DFT-PBE run on Fe-Co-Ni compound Fe3Co2Ni in Cmmm, orthorhombic, -1% [010] uniaxial strain finished: volume per atom = 11.4 Å^3/atom
rigid-ion Morse (force field) run on Mg4Zn3O7 (magnesium zinc oxide) in R-3m, rhombohedral, +0.75% [0001] uniaxial strain finished: volume per atom = 9.4 Å^3/atom
revTPSS run on Sn5Si3 (tin silicide) in P1, triclinic, -2.4% biaxial strain parallel to (001) finished: volume per atom = 24.7 Å^3/atom
MACE-MPA-0+D3(BJ) (machine-learned potential) run on Mg3Pb3Zn2S8 (magnesium lead zinc sulfide) in C2/m, monoclinic finished: volume per atom = 20.5 Å^3/atom
optB88-vdW run on wurtzite ZnSe in P63mc, +2% biaxial strain in the (0001) plane finished: volume per atom = 24.8 Å^3/atom [expt.: unstrained ZnSe (P63mc): volume = 22.39 Å³/atom (diffraction)]
DFT-PBE run on Na2LiBiO4 (sodium lithium bismuth oxide) in P-6m2, hexagonal finished: volume per atom = 14.3 Å^3/atom
DFT-PBEsol run on Sr2HfTiO6 in I4/m, -1% biaxial strain in the (001) plane finished: volume per atom = 12.5 Å^3/atom
PBE+D3(BJ) run on MoSnS4 (molybdenum tin sulfide) in P-6m2, hexagonal finished: volume per atom = 19.4 Å^3/atom
DFT-PBEsol run on InGa4AlN6 (indium gallium aluminum nitride) in R3, rhombohedral finished: volume per atom = 11.8 Å^3/atom
PET-OMAD-S+D3(BJ) (machine-learned potential) run on ScNbP2Br2 in Pm finished: volume per atom = 21.5 Å^3/atom
DFT-PBEsol run on In5Sb4Bi in R3m, +2.4% biaxial strain in the (0001) plane finished: volume per atom = 36.5 Å^3/atom
DFT-PBE run on L12 Fe3Ni finished: volume per atom = 11.6 Å^3/atom
CHGNet 0.3.0 (machine-learned potential) run on Hg2ZnTe3 in Imm2, +3% uniaxial strain along [010] (remark: doubtful: it relaxed to a cell whose proportions differ from the given one's by over 8%) finished: volume per atom = 34.1 Å^3/atom
DFT-PBE run on Mn-Ni-Cd compound Mn2NiCd in P4/mmm, tetragonal finished: volume per atom = 15.1 Å^3/atom
DFT-PBEsol run on CaZnO2 (calcium zinc oxide) in P3m1, trigonal finished: volume per atom = 14.5 Å^3/atom
SCAN run on fcc Ca in Fm-3m finished: volume per atom = 42.7 Å^3/atom [expt.: volume = 43.93 Å³/atom (298 K, diffraction)]
DFT (LDA) run on NbAs (niobium monoarsenide) in I41md, tetragonal, +1% biaxial strain parallel to (110) finished: volume per atom = 17.3 Å^3/atom [expt.: unstrained NbAs (I41md): volume = 17.39 Å³/atom (diffraction)]
DFT-PBEsol run on C11b tungsten silicide, -3% [100] uniaxial strain finished: volume per atom = 13.1 Å^3/atom [expt.: unstrained WSi2 (I4/mmm): volume = 13.48 Å³/atom (diffraction)]
PET-OMat-S (machine-learned potential) run on KPtS6I in P-31c, trigonal finished: volume per atom = 28.5 Å^3/atom
DFT-PBE run on Si2CGe in P-4m2, tetragonal, +2% biaxial strain parallel to (001) finished: volume per atom = 15.8 Å^3/atom
DFT-PBE run on LiNbSe3 (lithium niobium selenide) in P4mm, tetragonal (remark: doubtful: it relaxed to a cell whose proportions differ from the given one's by over 8%) finished: volume per atom = 32.6 Å^3/atom
DFT-PBEsol run on Ni2InSb (nickel indium antimonide) in P21, monoclinic, pressure: 3 GPa finished: volume per atom = 15.6 Å^3/atom
PET-OMAD-S (machine-learned potential) run on ZrNbN2 in P-3m1 finished: volume per atom = 11.1 Å^3/atom
EAM (force field) run on Ta-Ni-Al compound Ta3Ni2Al4 in C222, orthorhombic finished: volume per atom = 16.0 Å^3/atom